At the MS-B86bl level, CrRu2MgZn [Pmmn] shows an electronic DOS in a window of about ±0.4 eV centered on the Fermi energy of 0.674 states/eV per atom. At the HSE06 level, Ca3GeO5 [P-43m, cubic] shows a crystallographic density Dx of 3.486 g/cm^3, an average nearest-neighbor distance ⟨dNN⟩ of 2.042 Å, a cell parameter a of 5.065 Å and a mean bond length between the Ca site and its 6 nearest neighbours of 2.433 Å. Experimentally, Ca3GeO5 (triclinic, P-1) has a density of 3.55 g/cm³. At the PBEsol level, stannite copper manganese tin sulfide [I-42m, tetragonal] shows a net magnetization of 0.6 Bohr magnetons per atom. In experiments on Cu2MnSnS4 (I-42m), the saturation moment per atom is 0.5875 μB (in a saturating field, 1.4 K, vibrating-sample magnetometry). At the r2SCAN level, In2GaS [Cmcm, orthorhombic] (-3% (010) biaxial strain) (remark: doubtful) shows a strain energy of 10.16 meV per atom. According to r²SCAN+SOC, V2Fe [I4/mmm, tetragonal] (remark: doubtful) has an electronic DOS in a window of about ±0.2 eV centered on the Fermi energy of 0.596 states/eV per atom, a largest atomic spin magnetic moment of 2.007 μB and a largest orbital moment magnitude on any atom of 0.031 μB. At the LDA level, Ga6As3P2Sb [Cm] (+3% uniaxial strain along [001]) (remark: doubtful) shows a 589 nm refractive index of 4.284 and an optical extinction coefficient at a wavelength of 589 nm of 1.683. At the PET-OMat-S+D3(BJ) (machine-learned potential) level, Cd5Hg2S6Se [R3m, rhombohedral] (remark: without LO-TO splitting) shows a maximum zone-center phonon frequency (no LO-TO splitting) of 292 cm^-1. According to HSE06, Mo4Co2NiPt [Pmm2, orthorhombic] has an electronic DOS in a window of about ±0.4 eV centered on the Fermi energy of 0.532 states/eV per atom.